Simulation summary

mBEEF run on V2CIn in P63/mmc finished: volume = 13.2 Å³/atom
MACE-MPA-0 (machine-learned potential) run on trigonal Al3BN2P2 in P3m1 finished: shear modulus (Hill average) = 58.41 GPa, Young's modulus (Hill average) = 150.5 GPa, elastic constant C11 = 183.6 GPa, elastic constant C12 = 74.16 GPa, elastic constant C13 = 75.81 GPa, elastic constant C33 = 257.4 GPa
HSE06 run on AlB2-type CaSi2, under an applied pressure of 5 GPa finished: theoretical band gap = 0.00 eV [expt.: CaSi2 (6-layer polytype, R-3m) at ambient pressure: band gap = 0 eV (metallic, no gap)]
r2SCAN run on monoclinic AuGeAs2 in C2/m, under an applied pressure of 5 GPa finished: theoretical band gap = 0.00 eV
r2SCAN run on NbGaF6 in R-3 finished: formation energy = -2.93 eV/atom
HSE06 run on tetragonal CuHg2SbS4 in I-42m (remark: doubtful) finished: electron effective mass = 0.55 m_e
r2SCAN run on tetragonal FeNb5 in P4/mmm finished: magnetic moment = 0.10 μB/atom
HSE06 run on monoclinic AlGaIn2Se4 in C2, under biaxial strain of +1.5% in the (001) plane finished: theoretical smallest direct gap = 2.306 eV